DFT results

Q: What does r²SCAN give for a neutral Sr vacancy in SrCoSi in P4/nmm (24-atom cell)?
A: The avg. 1NN radial relaxation around the defect (+ outward, − inward) is -0.003 Å and the greatest distance moved by any host atom is 0.040 Å.

Q: What does HISS give for In$_{6}$N$_{2}$P$_{3}$Sb in Pm?
A: The electronic density of states near the Fermi level (within about 0.4 eV) is 0.059 states/eV per atom.

Task: estimate the HISS result for the (0001) face of Co in P6/mmm (8.0 Å thick).
Answer: computed E$_{gap}$ 0.00 eV
In experiments on bulk Co (P63/mmc), the band gap is 0 eV (a metal, no gap).

Task: estimate the r²SCAN result for a neutral scandium antisite on the gold site in AuPd$_{2}$Sc$_{5}$ in I4/mcm (32-atom host supercell).
Answer: electronic density of states near the Fermi level (within about 0.4 eV) 1.014 states/eV per atom

Q: What does PET-OMat-S (machine-learned potential) give for a neutral potassium vacancy in K$_{2}$GeCl$_{6}$ in I4/m (36-atom supercell, referenced to the pure elements)?
A: The formation energy is 4.60 eV.

Q: What does r²SCAN give for the (10-10) surface of MgS in P63mc (10.4 Å film)?
A: The IP is 4.46 eV.

Q: What does r²SCAN give for Sc$_{8}$As$_{2}$Se$_{5}$S in Immm?
A: The enthalpy of formation is -1.82 eV/atom.

Task: estimate the GGA-PBEsol result for the (110) face of Ge$_{3}$Te$_{4}$ in C2/m (11.4 Å thick).
Answer: WF 4.72 eV

Q: What does optB88-vdW give for PbZnSe$_{2}$ in P4/mmm?
A: The optical reflectivity at a wavelength of 589 nm is 56.52 %, the extinction coefficient at 589 nm is 3.413, the RI at 193 nm is 1.096 and the extinction coefficient at 193 nm is 1.651.

Q: What does r²SCAN give for indium-site gold in delafossite InCuO$_{2}$ in R-3m (1/7 substitution)?
A: The net spin magnetisation per cell is 2 μ_B and the maximum local spin moment is 0.732 μ_B.

Task: estimate the PET-OMAD-S (machine-learned potential) result for the neutral hydrogen interstitial in Ga$_{3}$InP$_{2}$As$_{2}$ in P-4m2 (32-atom supercell, referenced to the pure elements).
Answer: formation energy 0.81 eV

Task: estimate the DFT-LDA result for TaOI2 in C2/m (remark: doubtful).
Answer: CBM effective mass 0.89 m_e

Q: What does SevenNet-l3i5 (machine-learned potential) give for a neutral scandium vacancy (12-fold site) in CuZrSc$_{4}$ in P4/mmm (24-atom supercell, referenced to the pure elements)?
A: The formation energy is 1.69 eV.

Task: estimate the HSE result for GaIn$_{2}$As$_{3}$ in Pm.
Answer: computed largest spacing between adjacent energy levels near the Fermi level 0.532 eV and computed gap between the highest occupied and lowest unoccupied levels 0.532 eV

Task: estimate the HISS result for the (11-20) face of HgCd$_{3}$Te$_{4}$ in P3m1 (4.6 Å thick).
Answer: computed E$_{gap}$ 3.06 eV
As measured, Cd0.75Hg0.25Te (alloy, F-43m) has an optical gap of 1.15 eV (film, electrodeposited as x = 0.72, annealed at 300 C with Hg loss, optical absorption).

Q: What does vdW-DF3-opt2 give for the (11-20) face of Hf$_{6}$CN$_{2}$ in P-31m (11.1 Å thick)?
A: The electronic density of states near the Fermi level (within about 0.2 eV) is 0.928 states/eV per atom.

Task: estimate the HSE result for the (110) surface of V3Au2 in I4/mmm (8.6 Å film).
Answer: WF 4.59 eV

Q: What does DD-r²SCANH give for Sn6GeO8 in P63mc?
A: The computed largest spacing between adjacent energy levels near the Fermi level is 3.334 eV and the computed gap between the highest occupied and lowest unoccupied levels is 3.334 eV.

Q: What does GGA-PBEsol give for Ni$_{5}$Co$_{4}$Fe$_{4}$ in I4/m?
A: The enthalpy of formation is -0.02 eV/atom.

Q: What does GGA-PBEsol give for a neutral zirconium vacancy (site 1 of 2) in Bi$_{2}$Ni$_{4}$Zr$_{3}$Sb$_{2}$ in Fmm2 (33-atom supercell, referenced to the pure elements)?
A: The formation energy is 3.98 eV.

Q: What does GGA-PBEsol give for a neutral In vacancy (site 3 of 4) in In4Al3P5Sb2 in Cm (42-atom cell, from the pure elements)?
A: The formation energy is 2.10 eV.

Task: estimate the WC result for a neutral Ti vacancy in Zr2TiSiO8 in Cmm2 (48-atom cell) (remark: doubtful).
Answer: computed largest spacing between adjacent energy levels near the Fermi level 1.557 eV

Task: estimate the HSEsol result for the (001) face of Pd$_{5}$S$_{2}$ in C2/c (10.7 Å thick) (remark: doubtful: it includes the strain energy of another functional's geometry).
Answer: E$_{surf}$ 0.85 J m⁻²

Q: What does HSE give for PtLaSi$_{2}$ in Cmcm?
A: The enthalpy of formation is -1.16 eV/atom.

Task: estimate the r²SCAN result for Pb substituting for Si in Mg2LaSi2 in P4/mmm (1 in 16).
Answer: ΔE$_{sub}$ 0.77 eV

Task: estimate the GGA-PBEsol result for tantalum-site hafnium in GaPt$_{6}$Ta in P4/mmm (1/4 substitution).
Answer: electronic density of states near the Fermi level (within about 0.4 eV) 0.323 states/eV per atom

Q: What does HSE give for sulfur-site bismuth (site 3 of 3) in wurtz-stannite GaCd$_{2}$AgS$_{4}$ (1/16 substitution)?
A: The computed largest spacing between adjacent energy levels near the Fermi level is 1.005 eV, the computed gap between the highest occupied and lowest unoccupied levels is 1.005 eV and the net spin magnetisation per cell is 1 μ_B.
Experimentally, undoped GaCd2AgS4 (orthorhombic, Pmn21) has an optical gap of 2.15 eV (300 K).

Task: estimate the PBEsol+DMFT result for RuCr$_{3}$ in P4/mmm.
Answer: largest screened d-shell local moment in the paramagnetic phase 0.393 μ_B and largest instantaneous d-shell magnetic moment 2.022 μ_B

Q: What does r²SCAN give for a neutral strontium vacancy in Cr$_{2}$SrK$_{2}$O$_{8}$ in R-3m (52-atom host supercell) (remark: doubtful: the cell's symmetry or starting geometry may have kept it from a lower structure)?
A: The computed largest spacing between adjacent energy levels near the Fermi level is 3.011 eV and the computed gap between the highest occupied and lowest unoccupied levels is 0.000 eV.

Q: What does GGA-PBEsol give for In$_{2}$Pd$_{4}$LaSr$_{9}$ in C2/m (dopants far apart) (remark: doubtful)?
A: The E$_{int}$ of the pair (< 0 for attraction) is 0.072 eV.

Task: estimate the HSE12 result for a neutral silver antisite on the potassium site in CoAgK$_{2}$H$_{6}$ in P-3m1 (30-atom host supercell).
Answer: computed largest spacing between adjacent energy levels near the Fermi level 3.496 eV and computed gap between the highest occupied and lowest unoccupied levels 3.496 eV

Task: estimate the SCAN+rVV10 result for a 2D sheet of GaInS$_{2}$Se in Cmc2$_{1}$ (3-layer-thick film) (remark: doubtful: the cell may not be fully relaxed).
Answer: computed min. direct gap 2.219 eV